DFT results

In4P (space group P-3m1); PET-MAD-S 1.6 (machine-learned potential); average volume per atom 25.5 Å³/atom
IrSi (space group Pmmn); r2SCAN; average volume per atom 13.6 Å³/atom [experiment: IrSi (Pnma): volume 13.99 Å³/atom (diffraction)]
Ta2W2S7Te (space group P3m1); r²SCAN+D3(BJ); average volume per atom 19.6 Å³/atom
chalcopyrite-type CuPN2, (001) biaxial strain, ε = +2.4%; HSE06; average volume per atom 9.8 Å³/atom